Computed values

When tetragonal GdGaSn2 (P4/mmm) is calculated with r2SCAN, at 300 K with vibrations, the vibrationally corrected r²SCAN volume at room temperature is 24.33 A^3/atom. When orthorhombic BaTeS3 (Pnma) is calculated with DFT (r2SCAN), the density ρ is 4.12 g/cc, the decomposition energy (negative if stable) is -44 meV/atom and the cohesive energy is 3.70 eV atom⁻¹. When orthorhombic MnPd3Cu4 (Immm) is calculated with DFT (r2SCAN), the G-modulus is 58 GPa and the Young's modulus is 154 GPa. When Re2SeS3 (P-1) is calculated with DFT (r2SCAN), the K0 is 41 GPa. We ran DFT (r2SCAN) on the (041) surface of CaNiGa2 (Cmcm) (no spin) and found that its surface energy is 1.04 J m-2. We ran r2SCAN+U on orthorhombic BaV10O15 (Cmce) and found that its density ρ is 5.24 g/cc and its decomposition energy (negative if stable) is -24 meV/atom. When cubic Gd2IrHg (Fm-3m) is calculated with r2SCAN+rVV10, the calculated band gap is 0.00 eV. We ran DFT (r2SCAN) on triclinic CaBi6V4O20(001) (P-1) and found that its surface energy is 0.48 J m-2. When S2Br2 (Aea2) is calculated with r2SCAN+D4, the G-modulus is 6 GPa and the Young's modulus is 14 GPa. We ran DFT (r2SCAN) on trigonal Pb3Zr2TiO9 (P3m1) and found that its density ρ is 7.92 g/cc, its decomposition energy (negative if stable) is 34 meV/atom and its cohesive energy is 5.96 eV atom⁻¹. We ran PBEsol+DMFT at 600 K with a fixed double counting, paramagnetic on orthorhombic Ti4AlGe6Si (Pmm2) (double counting: fixed, bands: pbesol, kelvin: 600) and found that its PM-state E_gap (DMFT) is 0.0 eV, its m*/m_band (DMFT) is 1.14, its Sommerfeld coefficient γ per formula unit from DMFT is 8.2 mJ/(mol K²), its largest long-lived local moment along one axis in paramagnetic DMFT is 0.08 Bohr magnetons and its largest instantaneous local magnetic moment along one axis from DMFT is 1.65 Bohr magnetons. When rhombohedral Bi2Ge3Se6 (R3m) is calculated with DFT (r2SCAN), the enthalpy of formation is -0.24 eV atom⁻¹. When orthorhombic SrCaSn (Pnma) is calculated with r2SCAN+rVV10, the net spin moment is 0.00 Bohr magnetons per atom. We ran DFT (r2SCAN) on double perovskite barium zinc tungstate and found that its G-modulus is 62 GPa and its Young's modulus is 163 GPa. When TiV2O4 (Fd-3m) is calculated with r2SCAN+U, the G-modulus is 67.7 GPa and the Young's modulus is 181 GPa. We ran DFT (r2SCAN) on Mn12Ge5 (R32) and found that its density ρ is 6.78 g/cc, its decomposition energy (negative if stable) is 27 meV/atom, its cohesive energy is 3.56 eV atom⁻¹ and its N(EF) is 0.62 per eV per atom. When NdTiGe (P4/nmm) is calculated with DFT (PBEsol), the atomic volume is 21.6 A^3/atom. Experiment gives it a volume of 22.06 Å³/atom (diffraction). When monoclinic Er2Fe2Ge2C (C2/m) is calculated with r2SCAN+DMFT at 600 K with a fixed double counting (remark: 4f levels left out; 4f moments left out), the smaller of the magnetic-ion shares of the valence and conduction band edge states in DMFT, taken as 0 when no gap exists or a wide band sets it is 0.00 % and the DMFT lasting moment m averaged over the Fe sites is 0.33 Bohr magnetons. When monoclinic Hf2NiAs(100) (P21/m) (NM calculation) is calculated with DFT (r2SCAN), the WF is 4.23 eV. When orthorhombic Mn3NiP2 (Pmc21) is calculated with DFT (r2SCAN), the enthalpy of formation is -0.61 eV atom⁻¹. When monoclinic Ti6In2O(110) (C2/m) is calculated with DFT (r2SCAN), the surface energy is 1.70 J m-2. We ran r2SCAN+rVV10 on tetragonal CaSnSe2(111) (P4/mmm) and found that its surface energy is 0.56 J m-2. When rhombohedral Ca3GeN3 (R-3) is calculated with DFT (r2SCAN), the net spin moment is 0.00 Bohr magnetons per atom. When cubic LiTl2GaF6(110) (Fm-3m) is calculated with DFT (r2SCAN), the surface energy is 0.29 J m-2. We ran hybrid DFT (HSE06) on tetragonal ordered BeSe0.5S0.5 (P-4m2) and found that its calculated minimum direct energy gap is 3.63 eV. We ran r2SCAN+DMFT at 600 K on K2NiF4-type distrontium ruthenate and found that its proportion of states on the magnetic ions at that gap's poorer edge is 0.00 %. We ran DFT (r2SCAN) on orthorhombic BaGaH5 (Pmn21) and found that its net spin moment is 0.00 Bohr magnetons per atom. We ran DFT (r2SCAN) on hexagonal TiReSi(10-11) (P-62m) and found that its surface energy is 2.93 J m-2. When rhombohedral aluminum arsenite (R-3) is calculated with derived from diffusion Monte Carlo on cohesion (with LDA's fixed nodes) and from the RPA on formation and cohesion (on r2SCAN's orbitals), the RPA underestimate of E_coh is 0.23 eV atom⁻¹. We ran the RPA on formation and cohesion (on r2SCAN's orbitals) on rhombohedral RbTlO2 (R-3m) and found that its random-phase-approximation (RPA) formation energy is -1.17 eV atom⁻¹. When m-lithium zirconate is calculated with hybrid DFT (HSE06), the atomic volume is 10.1 A^3/atom. We ran DFT (r2SCAN) on orthorhombic KSbTeO6 (Imma) and found that its density ρ is 4.88 g/cc, its decomposition energy (negative if stable) is -79 meV/atom and its cohesive energy is 4.02 eV atom⁻¹.